First-principles data

We ran DFT (PBEsol) on TaCoNiAl (space group No. 99) and found that its min. optical phonon freq. at Γ (imag. as negative) is 141.4 cm⁻¹, its phonon resistivity ρph perpendicular to c at room temperature is 18.25 micro-ohm cm, its e-ph resistivity at room temperature (I ∥ c) is 24.54 micro-ohm cm, its electron-phonon mass enhancement parameter λ is 0.342 and its electron mean free path at room temperature is 6.412 nm. When rhombohedral Al4C3 (space group R-3m) is calculated with HSE06 hybrid DFT, the calculated band-gap energy is 2.19 eV. Measurements on Al4C3 (R-3m) find a band gap of 2.3 eV (single crystal, optical absorption).